DFT results

RuNiSi [P3m1] by HSE06 -> enthalpy of formation -0.52 eV/atom
Ta3O7F [Cmmm, orthorhombic] by LDA (remark: doubtful: it includes the strain energy of another functional's geometry) -> enthalpy of formation -3.33 eV/atom
rhombohedral LaFeO3 [R-3c] by MS-PBEl -> enthalpy of formation -2.38 eV/atom; vs expt.: LaFeO3 (Pnma): formation enthalpy = -1374 kJ/mol, or -2.848 eV/atom (298 K)
Ca2LaGa6 [P6/mmm] by WC (remark: doubtful: it includes the strain energy of another functional's geometry) -> enthalpy of formation -0.59 eV/atom
Hf4SSe6Te [Cm, monoclinic] by vdW-DF2 (remark: doubtful: it includes the strain energy of another functional's geometry) -> enthalpy of formation -1.27 eV/atom
Al2CS [I-42d, tetragonal] by HSE06 -> enthalpy of formation -0.68 eV/atom
Be4Sn4P4BiSb3 [P1] by AM05 (remark: doubtful: it includes the strain energy of another functional's geometry) -> enthalpy of formation -0.03 eV/atom
Ta3Mo2Rh intermetallic [Cmmm, orthorhombic] by mBEEF (remark: doubtful: it includes the strain energy of another functional's geometry) -> enthalpy of formation -0.34 eV/atom